Crystal, Symmetry, Functional, Remark, Result, observed
Ba2BiFeS5, Pnma, revPBE, -, spin moment of iron 3.32 Bohr magnetons, "ordered moment = 3.78 μB (orthorhombic Pnma, for Fe, neutron powder diffraction)"
monoclinic TlGaSe2, C2/c, revPBE, it relaxed far from the starting structure, volume per atom 32.4 Å³ per atom, volume = 28.00 Å³/atom (diffraction)
SrZrO3, Pnma, B3LYP, -, theoretical direct gap Eg^dir 5.64 eV, -
tetragonal In5RhCe, P4/mmm, HSE06, -, cell parameter a 4.673 Å; c 7.593 Å, "a = 4.652, c = 7.544 Å (single crystal, single-crystal X-ray diffraction)"
CdCl2-type nickel(II) chloride, -, rev-vdW-DF2, -, formation enthalpy -0.78 eV/atom, formation enthalpy = -315.8 kJ/mol (298 K)
α-diplatinum silicide, -, SCAN, -, cell parameter a 3.910 Å; c 5.903 Å, "a = 3.933, c = 5.91 Å"
Cu6Sn5, C2/c, HSEsol, -, volume per atom 17.3 Å³ per atom, volume = 17.78 Å³/atom (diffraction)
InNbO4, P2/c, revTPSS, -, incompressibility 168 GPa, bulk modulus = 179 GPa (wolframite)